Computed values

Task: estimate the PBE result for a 2D slab of ScSbSe2Te (+2% in-plane biaxial strain).
Answer: computed band gap 1.00 eV

Task: estimate the PBEsol result for sinoite (disilicon dinitride oxide) (ε_biax = +3.6% in the (010) plane, all other strains zero).
Answer: computed band gap 4.22 eV

Task: estimate the PBE result for Nb3VSe8 (P3m1).
Answer: computed band gap 0.00 eV

Q: What does GW (G0W0@PBE) give for ordered Ge0.5Si0.5O2 (Cmmm)?
A: The computed band gap is 5.18 eV.

Task: estimate the PBE+U result for rutile nickel difluoride (P4_2/mnm).
Answer: computed band gap 4.97 eV
Experiment gives NiF2 (P42/mnm) a band gap of 9.0 eV.

Task: estimate the PBE result for ZrSiO4 (P-3m1) (remark: doubtful).
Answer: computed band gap 4.11 eV
Measurements on ZrSiO4 (body-centred tetragonal, I41/amd) find a band gap of 6.5 eV (approximate).

Q: What does HSE06@PBE give for ordered MoS0.25Se1.75 (P3m1) ((0001) biaxial strain, ε = +1%)?
A: The computed band gap is 0.91 eV.

Task: estimate the HSE06 result for ordered Zr0.5Ti0.5O2 (P-4m2) (pressure: 4 GPa).
Answer: computed band gap 4.00 eV
Experimentally, Zr0.5Ti0.5O2 (alloy, Pbcn) at ambient pressure has a band gap of 3.65 eV (diffuse reflectance at room temperature).

Q: What does PBE give for sulvanite-type copper tantalum selenide?
A: The computed band gap is 1.60 eV.
As measured, it has a band gap of 2.35 eV.

Task: estimate the PBEsol result for ordered GaP0.25As0.75 (Pm) (pressure: 1 GPa).
Answer: computed band gap 0.74 eV
Measurements on GaP0.25As0.75 (alloy, F-43m) find a band gap of 1.72 eV (film, photoluminescence).

Task: estimate the GW (G0W0@LDA) result for wurtzite aluminium nitride (P6_3mc) (+0.8% uniaxial deformation along [11-20]).
Answer: computed band gap 5.78 eV
As measured, unstrained AlN (2H, P63mc) has a band gap of 6.2 eV (300 K).

Q: What does rev-vdW-DF2 give for GaBN2 (Pmm2)?
A: The computed band gap is 2.25 eV.